AlGa2InO6 [R-3] was studied in r²SCAN (remark: without LO-TO splitting), where its top zone-centre optical mode equals 701 cm-1.

Within PET-OMAD-S (machine-learned potential), Nb3Se [Pm-3n] is found to have an E_f of -0.22 eV/atom.

Within HSE, Ti2HgZnO6 [R3] is found to have a computed electronic band gap of 3.95 eV.

Within HSE, A15 GaV3 ((001) biaxial strain, ε_∥ = +3%, ε_⊥ = 0) is found to have a computed electronic band gap of 0.00 eV. In experiments on unstrained GaV3 (Pm-3n), the band gap is 0 eV (a metal, no gap).